Computed values

* hexagonal Cr<sub>3</sub>C<sub>2</sub>N (space group P-62m), (10-10) surface plane, no spin: r²SCAN surface energy γ 3.64 J m⁻²
* monoclinic Si<sub>2</sub>TeS (space group Cc): r2SCAN+rVV10 G 16 GPa, Young's modulus of elasticity 40 GPa
* orthorhombic Li<sub>2</sub>BC<sub>11</sub> (space group Pmm2), spin-orbit: if heavy: linear response in r2SCAN EPC constant λ 0.26
* trigonal KLa<sub>2</sub>CuO<sub>4</sub> (space group P-3m1): r2SCAN+U heat of formation -2.75 eV atom⁻¹
* YZr3MoTc7 (space group P3m1), spin-orbit: if heavy: r2SCAN with the coupling to phonons Sommerfeld coefficient γ (r2SCAN, SOC-corrected where applicable) 64.82 mJ/(mol K²)
* rhombohedral YInTe<sub>2</sub> (space group R-3m): r2SCAN+rVV10 bulk modulus B 34 GPa
* YTiO3 (space group Cc): r2SCAN+U calculated minimum vertical gap between the valence and conduction bands 0.98 eV [lab value: YTiO3 (Pnma): band gap 0.6 eV (single crystal, 4 K, absorption onset)]
* orthorhombic BaCu<sub>3</sub>O<sub>4</sub> (space group Cmmm): r2SCAN+U bulk modulus B 88 GPa
* CoNiPt (space group Ama2): PBEsol phonon-limited electrical resistivity at room temperature in the lowest-resistivity direction 3.70 μΩ cm, average phonon-limited current spin polarization 88 %, abs(mean current spin polarization), e–ph scattering only 88 %, max. current spin polarization P<sub>max</sub> over all directions (e–ph scattering only) 95 %
* SiO2 (space group R32): r²SCAN mass density 2.09 g cm⁻³, E<sub>compound</sub> − E<sub>competing</sub> phases 39 meV atom⁻¹, cohesive energy of the solid 6.43 eV atom⁻¹ [lab value: SiO2 (low-tridymite): density 2.26 g/cm³ (298 K); SiO2 (α): cohesive energy 1851 kJ/mol (0 K, from formation enthalpies)]
* tetragonal ZnFeS<sub>2</sub> (space group P-4m2), temperature: 300: r²SCAN relative weight of four-phonon processes in the scattering of heat-conducting phonons at room temperature (r2SCAN Boltzmann transport) 27.6 %, mean free path above which phonons carry half of the heat at room temperature (Boltzmann transport, r²SCAN) 275.5 nm
* hexagonal Ge<sub>4</sub>Mo<sub>3</sub>N<sub>9</sub> (space group P-6m2): r²SCAN lowest principal plasma energy 0.00 eV, second-largest principal plasma energy ħω_p as a fraction of the largest 1, α<sub>sol</sub> (flat surface) 71 %, light transmittance τ<sub>v</sub> of a layer of thickness 200 nm under daylight illumination 7 %, localised surface plasmon Q factor (−ε<sub>1</sub>/ε<sub>2</sub>) for 555 nm light 0.00, reflectance at 555 nm 29 %